Calculated properties

Task: estimate the MACE-MPA-0+D3(BJ) (machine-learned potential) result for LiH2N (#113).
Answer: cell volume per atom 7 Å³ per atom
When LiH2N (I-4) is measured, the volume is 8.15 Å³/atom (diffraction).

Task: estimate the GGA-PBEsol result for BaPbHfZrO6 (#47) (uniaxial strain ε = +2% along [010]) (remark: doubtful).
Answer: effective mass of electrons 0.67 m_0

Q: What does MACE-MPA-0+D3(BJ) (machine-learned potential) give for In3GaP4 (P-4m2) (+1.6% biaxial strain in the (001) plane, other dimensions held)?
A: The strain-induced change in total energy is 6.073 meV/atom and the average in-plane stress (σxx + σyy)/2 (tensile > 0) is 2.382 GPa.

Q: What does revPBE give for a sheet of CoCrS2Br2 (+1% biaxial strain in its plane) (remark: doubtful)?
A: The D(E) averaged from about 0.2 eV below to about 0.2 eV above EF is 0.204 states/eV per atom and the spin polarisation in the vicinity of the Fermi level is 43.97 %.

Q: What does DFT-LDA give for TiNbCo4 (F-43m)?
A: The D(E) averaged from about 0.2 eV below to about 0.2 eV above EF is 1.464 states/eV per atom.

Task: estimate the rev-vdW-DF2 result for α-PbO.
Answer: formation energy from the elements -1.2 eV atom⁻¹
Measurements on it find a formation enthalpy of -218.99 kJ/mol (red, 298 K).

Task: estimate the GGA-PBE result for LuTaO4 (#7) (remark: doubtful: it includes the strain energy of another functional's geometry).
Answer: formation energy from the elements -3.4 eV atom⁻¹

Q: What does PBE+U give for KNa3Cr2F12 (P-4m2)?
A: The largest single-site spin moment (m_max) is 2.000 μB.

Q: What does GGA-PBE give for Ag2PdBr4 (#123) (remark: doubtful)?
A: The hole conductivity effective mass (directional harmonic mean) is 1.055 m_0.

Q: What does GGA-PBE give for Pt3Ni3GeSi2 (#119) (under biaxial strain of +0.75% in the (001) plane)?
A: The cell volume per atom is 15 Å³ per atom.

Task: estimate the DFT-LDA result for Li2PbTeO6 (#146).
Answer: cell volume per atom 11 Å³ per atom

Q: What does GGA-PBE give for Sc4In3N7 (C2/m) (-2% uniaxial strain along [010]) (remark: without LO-TO splitting)?
A: The ω_max(Γ) is 548 cm^-1.

Task: estimate the GGA-PBE result for FeB-type TiSi.
Answer: D(E) averaged from about 0.4 eV below to about 0.4 eV above EF 0.386 states/eV per atom

Task: estimate the GGA-PBEsol result for Ti2Pt2GeSi (P-4m2) (+0.75% biaxial strain in the (001) plane).
Answer: softest optical mode frequency at q = 0 (negative if unstable) 112.5 cm^-1

Task: estimate the r²SCAN+rVV10+SOC result for Cs2LiBiCl6 (#225) (pressure: 4 GPa).
Answer: computed band gap 2.8 eV

Task: estimate the GGA-PBEsol result for Li2PtZn (P4/mmm).
Answer: formation energy from the elements -0.3 eV atom⁻¹